DFT results

We ran r2SCAN meta-GGA on CuNi3O4 (space group C2/m) and found that its volume is 9.2 Å³ per atom.
When Na3BO3 (P21/c) is measured, the volume is 12.18 Å³/atom (diffraction). We ran r2SCAN meta-GGA on Na3BO3 (space group P-1) and found that its volume is 11.7 Å³ per atom.
When Cr2KF5 (space group P4/mmm) is calculated with r2SCAN+U+rVV10, the volume is 13.6 Å³ per atom.
In experiments on Ti2NaO4 (Pnma), the volume is 10.51 Å³/atom (diffraction). We ran r2SCAN+U on Ti2NaO4 (space group Pmmn) and found that its volume is 12.6 Å³ per atom.
We ran r2SCAN meta-GGA on Sr4SiI3Br (space group C2/m) and found that its volume is 40.3 Å³ per atom.
Experiment gives Mn2O3 (Ia-3) a volume of 10.45 Å³/atom (diffraction). When Mn2O3 (space group Pbcn) is calculated with r2SCAN+U, the volume is 10.1 Å³ per atom.
When Al2ThLa (space group Amm2) is calculated with r2SCAN meta-GGA, the volume is 28.3 Å³ per atom.
When SiHS (space group R-3) is calculated with r2SCAN meta-GGA, the volume is 25.4 Å³ per atom.
We ran r2SCANh on Zn2SiS4 (space group I-42m) and found that its volume is 20.7 Å³ per atom.
When FeMnAcSrO6 (space group P4/nmm) is calculated with r2SCAN+U, the volume is 11.9 Å³ per atom.
Measurements on Pb9Rb4 (P21/m) find a volume of 40.26 Å³/atom (diffraction). We ran r2SCAN meta-GGA on Pb9Rb4 (space group I4mm) and found that its volume is 43.5 Å³ per atom.
When CsNi3Sn5 (space group R-3m) is calculated with r2SCAN meta-GGA, the volume is 29.6 Å³ per atom.
We ran DFT (PBE) on Li2N3Cl (space group C222) and found that its volume is 20.5 Å³ per atom.
We ran r2SCAN meta-GGA on Na3MgO(PO4) (space group Pna21) and found that its volume is 13.1 Å³ per atom.
We ran r2SCAN meta-GGA on UCN (space group C2/m) and found that its volume is 13.4 Å³ per atom.
We ran r2SCAN meta-GGA on Ca2Ni4Zn13 (space group R3m) and found that its volume is 14.8 Å³ per atom.
When CrLiTe2 (space group P-3m1) is calculated with r2SCAN+rVV10, the volume is 23.1 Å³ per atom.
We ran r2SCAN meta-GGA on CuRhHf2 (space group Fm-3m) and found that its volume is 17.1 Å³ per atom.
We ran r2SCAN+U on V3Rb2O8 (space group P4bm) and found that its volume is 17.1 Å³ per atom.
We ran r2SCAN meta-GGA on PdGdP (space group Pnma) and found that its volume is 18.4 Å³ per atom.
When MgI2O7 (space group Pmn21) is calculated with r2SCAN meta-GGA, the volume is 14.7 Å³ per atom.
When Cr3W3B2C (space group P-62m) is calculated with DFT (PBE), the volume is 10.6 Å³ per atom.
As measured, PdCl2 (Pnnm) has a volume of 23.33 Å³/atom (diffraction). We ran HSE06+D3 on γ-PdCl2 (space group P21/c) and found that its volume is 21.5 Å³ per atom.
When UNpWB6 (space group Pbam) is calculated with r2SCAN meta-GGA, the volume is 10.9 Å³ per atom.